Calculated properties

[PET-OMAD-S (machine-learned potential)] AlSnN2Br [I-4m2]: atomic volume = 15.5 Å^3/atom
[SevenNet-l3i5+D3(BJ) (machine-learned potential)] beta-H2CdO2: atomic volume = 10.0 Å^3/atom [experiment: H2CdO2 (Cm): volume 9.85 Å³/atom (diffraction)]
[MACE-MPA-0 (machine-learned potential)] orthorhombic ZnCl2: atomic volume = 29.4 Å^3/atom [experiment: ZnCl2 (P21/c): volume 25.10 Å³/atom (diffraction)]
[PBE+D3(BJ)] Sb4Se3Te3 [Cm]: atomic volume = 28.8 Å^3/atom
[PET-MAD-S 1.6+D3(BJ) (machine-learned potential)] ordered HfSe0.5S1.5 [Cm, #8]: atomic volume = 23.1 Å^3/atom
[PBEsol] Y2MgSe4 [Fd-3m]: atomic volume = 27.4 Å^3/atom
[PBEsol] Ti3CN2 [C2/m]: atomic volume = 9.5 Å^3/atom
[MACE-MPA-0 (machine-learned potential)] ScPO4 [I-4]: atomic volume = 22.0 Å^3/atom [experiment: ScPO4 (I41/amd): volume 10.50 Å³/atom (diffraction)]
[PBE] Al2Zn3O6 [Cm, #8]: atomic volume = 10.9 Å^3/atom
[r2SCAN+D3(BJ)] MoW3Se3S3Te2 [Pm, #6]: atomic volume = 20.8 Å^3/atom
[Tersoff (force field)] Si [Cmcm]: atomic volume = 20.0 Å^3/atom [experiment: Si (Fd-3m): volume 20.02 Å³/atom (diffraction)]
[PBE] In4Sb3As [P-43m]: atomic volume = 35.1 Å^3/atom
[PBEsol] VZrS8 [P422, #89]: atomic volume = 18.1 Å^3/atom
[PET-OMat-S (machine-learned potential)] ZnGaInO4 [R3m, #160]: atomic volume = 12.2 Å^3/atom
[LDA] LaBi3Se4 [Pm-3m]: atomic volume = 27.8 Å^3/atom
[LDA] ordered K2.5Na0.5Sb [P3m1, #156]: atomic volume = 37.8 Å^3/atom